Calculated properties

Calculations on monoclinic ordered SnS0.6Se0.4 in C2/m with r²SCAN yield a lowest optical phonon frequency at Γ (imaginary shown as negative) of -69.10 cm⁻¹.
Calculations on trigonal Ba2Zn2O2SeTe in P3m1 with HSE06 yield a theoretical electronic band gap of 2.0 eV.
Calculations on La2CuNi2 in Immm with PBEsol yield a mean atomic volume of 19 Å3/atom.
Calculations on Fe2CuAl3 in P4/mmm (+0.75% uniaxial strain along [110]) with TM yield a magnetization M of 0.0 μ_B/atom.
In experiments on unstrained C (diamond, Fd-3m), the band gap is 5.5 eV (bulk). Calculations on C in Fd-3m (+1.12% shear strain between [001] and [110]) with evGW0@r²SCAN yield a theoretical electronic band gap of 5.7 eV.
With r²SCAN, we obtain for CsScS2 in P63/mmc (at 6 GPa) a relative change in volume ΔV/V0 of -9.233 %.
Calculations on Pd5Sn7 in I4mm (-4.5% uniaxial strain along [100]) with MN15-L yield a near-Fermi-level density of states (DOS, window half-width ≈ 0.4 eV) of 0.338 states/eV per atom.
With PBEsol, we obtain for Mg2LaInSi in I4mm an elastic modulus C33 of 81.22 GPa, an elastic modulus C44 of 34.11 GPa, a Drude plasma energy ħω_p averaged over directions of 3.720 eV, a free-carrier plasma energy in the ab plane of 3.296 eV, a c-axis Drude plasma frequency of 4.449 eV and a direction-averaged resistivity scaling figure of merit (ρ0λ) of 16.07 10⁻¹⁶ Ω m².
Calculations on Cs2SrF4 in I4/mmm (at 4 GPa) with PET-MAD-S 1.6 (machine-learned potential) (remark: without LO-TO splitting) yield a top zone-centre optical mode of 448 cm⁻¹.
In the lab, Ni3Sn (P63/mmc) shows a band gap of 0 eV (metallic, no gap). With r²SCAN+rVV10, we obtain for tetragonal Ni3Sn in I4/mmm a theoretical electronic band gap of 0.0 eV.
In experiments on WS2 (R3m), the volume is 17.74 Å³/atom (diffraction). Calculations on 1T-WS2 in P-3m1 with r²SCAN+rVV10 yield a mean atomic volume of 18 Å3/atom.
With r²SCAN, we obtain for monoclinic OsAlO4 in P21/c (remark: doubtful) a formation energy of -2.0 eV atom⁻¹.